DFT results

Crystal & Symmetry & Case & lab value & Functional & Remark & Result \\
\hline
Y6Sc6In3SiN14 & Cm & - & - & PBEsol & doubtful: the moment doesn't fit the electron count, so bands are partly filled on this k-mesh & maximum spin magnetic moment on a single atom 0.159 μ_B \\
tetragonal Sr$_{2}$NbTiO$_{6}$ & P4/mmm & - & - & PBE & - & volume 13.0 A^3/atom \\
tetragonal lead iodide (PbI$_{2}$) & P4$_{2}$/mnm & (0 0 1) surface, 4.7 Å film & - & MACE-MPA-0 (machine-learned potential) & - & E$_{surf}$ 0.08 J/m^2 \\
tetragonal nonacobalt octasulfide (Co$_{9}$S$_{8}$) & I4/mmm & copper at the cobalt position (Cu$_\text{Co}$) (6-fold site), 1 in 18 & - & r2SCAN & - & substitution energy 1.15 eV \\
WMoGe2Si2 & P4mm & neutral Ge-on-Si antisite (next to 5 Ge, 4 Mo and 1 W), 24-atom cell & - & r2SCAN & - & mean outward NN displacement Δr around the defect 0.020 angstrom; maximum host-atom displacement Δr$_{max}$ 0.024 angstrom \\
rhombohedral TiTaC$_{2}$ (11-20) surface & R-3m & 7.7 Å film & - & PBE & - & average DOS within approximately ±0.2 eV of the Fermi level 0.356 states/eV per atom \\
potassium tetrafluoroaluminate (KAlF$_{4}$) & - & (100)-oriented film, about 7 Å thick (on the ordered crystal's own axes) & - & HSEsol & - & electron affinity 2.23 eV \\
trigonal ordered WS$_{1.75}$Te$_{0.25}$ & P3m1 & bromine at the sulfur position (Br$_\text{S}$) (site 2 of 7), 1 in 21 & - & PBE+D3(BJ) & - & a-axis length 3.196 angstrom; c-axis lattice parameter 24.88 angstrom; doped-site bond distance d$_{avg}$, averaged over the 3 nearest neighbours 2.660 angstrom; atomic volume change ΔΩ/Ω$_{0}$ 1.033 % \\
B3 aluminum antimonide & - & neutral aluminum vacancy (V$_\text{Al}$), 32-atom cell & undoped AlSb (F-43m): band gap 1.62 eV (300 K) & PBE & doubtful: the moment doesn't fit the electron count, so bands are partly filled on this k-mesh & calculated largest E$_{g}$ near the Fermi energy 0.914 eV; calculated occupied-unoccupied gap 0.000 eV \\
trigonal In$_{3}$P$_{2}$Sb & P3m1 & arsenic at the phosphorus position (As$_\text{P}$) (site 1 of 2), 1 in 8 & - & LDA & - & a-axis length 4.279 angstrom; c-axis lattice parameter 10.53 angstrom; doped-site bond distance d$_{avg}$, averaged over the 4 nearest neighbours 2.631 angstrom; atomic volume change ΔΩ/Ω$_{0}$ 0.821 % \\
rhombohedral ordered Al$_{0.5}$In$_{1.5}$O$_{3}$ & R3 & - & - & RPBE & - & m$_{e}$* 0.21 m0 \\
S-phase MgCuAl$_{2}$ (0 0 1) surface & - & 7.0 Å film & - & PBE & - & average DOS within approximately ±0.2 eV of the Fermi level 0.398 states/eV per atom \\
tetragonal ordered ZnSe$_{0.5}$S$_{0.5}$ & P-4m2 & iodine at the sulfur position (I$_\text{S}$), 1 in 8 & - & PBEsol & - & calculated largest E$_{g}$ near the Fermi energy 1.401 eV; calculated occupied-unoccupied gap 0.000 eV \\
orthorhombic ordered W$_{0.5}$Mo$_{0.5}$ (0 0 1) surface & Imma & 8.9 Å film & - & PBE & - & electron work function 4.67 eV \\
dhcp palladium (0001) surface & P6$_{3}$/mmc & 4.5 Å film & Pd (fcc, Fm-3m): mean surface energy 2.1 J/m² & PBEsol & - & E$_{surf}$ 1.64 J/m^2 \\
rhombohedral Bi$_{2}$Te$_{2}$S & R-3m & atomically thin sheet, 1 layer & bulk Bi2Te2S (R-3m): band gap 0.22 eV (polycrystal, from the Seebeck coefficient against temperature) & HSE06@PBE & - & calculated min. direct gap 1.815 eV \\
monoclinic WMoS$_{2}$Se$_{2}$ & Pm & atomically thin sheet, 1 layer & - & r2SCAN+D3(BJ) & - & cleavage energy 0.43 J/m^2 \\
orthorhombic HfNbV$_{2}$O$_{8}$ & Pmmm & - & - & LDA & doubtful: it includes the strain energy of another functional's geometry & energy of mixing ΔE$_{mix}$ (reference states: HfV$_{3}$O$_{8}$ and HfNb$_{3}$O$_{8}$, both in space group Pmmm) -31.16 meV/atom \\
monoclinic ordered Zr$_{0.5}$Ti$_{0.5}$O$_{2}$ (1 0 0) surface & P2$_{1}$ & 4.8 Å film & - & PBE & - & electron affinity 4.23 eV \\
orthorhombic CoNiAl$_{2}$ (0 0 1) surface & Cmcm & 6.1 Å film & - & PBE & - & average distance from each atom to its closest neighbor 2.450 angstrom; film thickness measured between the outermost atomic centers 4.283 angstrom; shortest nearest-neighbor distance 2.401 angstrom \\
cubic nickel (Ni) & Fm-3m & substitutional indium impurity (In$_\text{Ni}$), 12.5% In & - & LDA & - & average DOS within approximately ±0.4 eV of the Fermi level 1.296 states/eV per atom; spin polarisation in the vicinity of the Fermi level -38.19 %; maximum spin magnetic moment on a single atom 0.444 μ_B \\
neighborite (sodium magnesium fluoride) & - & - & - & r2SCAN & - & calculated energy band gap 7.88 eV \\
copper (Cu) & - & (111)-oriented film, about 8 Å thick, with Pd for the outermost Cu & - & PBEsol & doubtful & electron work function 5.20 eV \\
monoclinic ordered Ba$_{0.5}$Sr$_{0.5}$O & C2/m & neutral strontium antisite on the barium site (Sr$_\text{Ba}$), under -3.6% of biaxial strain in the (11-20) plane ({110} on the underlying cubic axes), 36-atom cell & - & PBEsol & - & mean outward NN displacement Δr around the defect -0.089 angstrom; maximum host-atom displacement Δr$_{max}$ 0.098 angstrom \\
rhombohedral cadmium silicon arsenide (CdSiAs$_{2}$) & R3m & - & - & PBEsol & - & average DOS within approximately ±0.4 eV of the Fermi level 0.301 states/eV per atom \\
Co3NiSi8 & Pm-3m & neutral Co vacancy, 24-atom cell & - & SCAN & - & average DOS within approximately ±0.4 eV of the Fermi level 0.253 states/eV per atom \\
orthorhombic CoNi$_{3}$ & Cmmm & neutral nickel vacancy (V$_\text{Ni}$) (next to 2 Co and 10 Ni), 32-atom cell & - & r2SCAN & - & average DOS within approximately ±0.4 eV of the Fermi level 1.029 states/eV per atom; spin polarisation in the vicinity of the Fermi level -73.04 %; net magnetic moment of the simulation cell (spin only) 31.34 μ_B; maximum spin magnetic moment on a single atom 2.009 μ_B \\
trigonal TiSnS$_{3}$Se & P3m1 & arsenic at the selenium position (As$_\text{Se}$), 1 in 4 & - & LDA & doubtful & net magnetic moment of the simulation cell (spin only) 0.000 μ_B; maximum spin magnetic moment on a single atom 0.000 μ_B \\
monoclinic Hf$_{2}$TiVO$_{8}$ & Pm & neutral oxygen vacancy (Vac$_\text{O}$) (site 6 of 8), 24-atom cell, from the pure elements & - & PBEsol & - & defect formation energy 6.29 eV \\
VMn & Pm-3m & (110) surface, 4.0 Å film & - & LDA & doubtful & average DOS within approximately ±0.2 eV of the Fermi level 1.237 states/eV per atom \\
orthorhombic ordered TiGa$_{0.25}$Al$_{0.75}$ & Cmmm & neutral aluminum vacancy (V$_\text{Al}$) (next to 2 Al, 2 Ga and 8 Ti), 32-atom cell, from the pure elements & - & rSCAN & doubtful: it includes the strain energy of another functional's geometry & defect formation energy 2.67 eV \\
InAlO3 & R3c & (11-20) surface, 7.7 Å film & - & PBEsol+D3 & doubtful: it includes the strain energy of another functional's geometry & E$_{surf}$ 1.79 J/m^2 \\